Mn2Sb (P4/nmm), (100) surface, 5.8 Å film | PBEsol (remark: not the ground state; doubtful) | spin polarisation near the Fermi level: -6.57 %
Mo3Al (010) surface (Immm), 6.6-Å-thick slab | PW91 | calculated band gap: 0.0 eV; vs lab value: bulk Mo3Al (Pm-3n): band gap = 0 eV (a metal, no gap)
layered lithium cobalt oxide (11-20) surface (R-3m), 5.7-Å-thick slab | PBE | mean distance to the nearest neighbour: 1.885 Å | distance between the film's outermost nuclei: 4.135 Å | shortest distance between two atoms: 1.857 Å
Ga2AlN3 (010) surface (Imm2), 14.3-Å-thick slab | revPBE | calculated band gap: 2.1 eV; vs lab value: Ga2AlN3 (alloy, P63mc): band gap = 4.09 eV (film, photoluminescence peak)